{"compound": "pyrite-type palladium diselenide", "system": "(010) surface plane, 9.4 Å thick", "method": "LDA", "calculated bandgap energy [eV]": 0.0, "measured": "PdSe2 (orthorhombic, Pbca): band gap = 0.4 eV (polycrystal, thermal gap, p-type)"}
{"compound": "alpha-molybdenum digermanide", "system": "(010) surface plane, 3.5 Å thick", "method": "PBE", "average nearest-neighbour interatomic distance [Å]": 2.540, "z_max − z_min of the slab's atomic positions [Å]": 1.943, "min. internuclear distance [Å]": 2.536}
{"compound": "MgZn3O4", "space_group": "Pm", "method": "HSEsol", "calculated largest spacing between adjacent energy levels near the Fermi level [eV]": 2.776, "calculated gap between the highest occupied and lowest unoccupied levels [eV]": 2.776, "measured": "Mg0.25Zn0.75O (alloy, wurtzite, P63mc): band gap = 3.8 eV (film, 300 K, optical absorption)"}
{"compound": "GaAlN2", "space_group": "P3m1", "system": "(11-20) surface plane, 7.9 Å thick", "method": "PBEsol", "surface formation energy [J m-2]": 2.1}
{"compound": "SnGe3", "space_group": "R3m", "system": "(11-20) surface plane, H-capped slab of thickness 8.3 Å", "method": "LDA", "remark": "doubtful: it includes the strain energy of another functional's geometry", "surface energy γ relative to the bulk crystal and gas-phase H2 [J m-2]": 0.198}
{"compound": "HfZr2TiO8", "space_group": "Cmmm", "system": "(010) surface plane, 3.4 Å thick", "method": "r2SCAN", "average nearest-neighbour interatomic distance [Å]": 1.994, "z_max − z_min of the slab's atomic positions [Å]": 2.459, "min. internuclear distance [Å]": 1.946}
{"compound": "alpha-SnS", "space_group": "Pnma", "method": "MS2", "volume [Å^3/atom]": 24, "measured": "volume = 24.31 Å³/atom (diffraction)"}
{"compound": "tantalum pentoxide", "space_group": "Cmmm", "system": "(010) surface plane, 19.7 Å thick", "method": "PBEsol", "remark": "doubtful: it includes the strain energy of another functional's geometry", "surface formation energy [J m-2]": 0.8}
{"compound": "In3NAs2", "space_group": "P3m1", "system": "neutral nitrogen-on-arsenic antisite (site 2 of 2), 24-site supercell", "method": "LDA", "near-Fermi-level density of states (DOS, window half-width ≈ 0.4 eV) [states/eV per atom]": 0.150}
{"compound": "TiGeSi", "space_group": "C2/c", "system": "(010) surface, 8.4 Å film", "method": "PBEsol", "near-Fermi-level density of states (DOS, window half-width ≈ 0.2 eV) [states/eV per atom]": 0.577}
{"compound": "yttrium hexaboride", "space_group": "Pm-3m", "system": "substitutional lanthanum on the yttrium site, 1-in-8 replacement", "method": "PBE", "near-Fermi-level density of states (DOS, window half-width ≈ 0.4 eV) [states/eV per atom]": 0.126}
{"compound": "magnesium indium selenide", "space_group": "R-3m", "method": "HSEsol", "calculated bandgap energy [eV]": 1.1}
{"compound": "BN", "space_group": "P-6m2", "method": "HSE06@PBE", "calculated bandgap energy [eV]": 5.6, "measured": "optical gap = 6.04 eV (deep-UV cryogenic micro-photoluminescence of the exciton)"}
{"compound": "IrCoGeSi", "space_group": "P2_1", "method": "PBE", "volume [Å^3/atom]": 13}
{"compound": "InAlO3", "space_group": "R3c", "method": "r2SCAN", "E_f [eV/atom]": -2.5}
{"compound": "corundum-type indium oxide", "system": "(0001) surface plane, 4.9 Å thick", "method": "PBEsol", "calculated bandgap energy [eV]": 1.1, "measured": "bulk In2O3 (corundum (α), R-3c): optical gap = 3.7 eV"}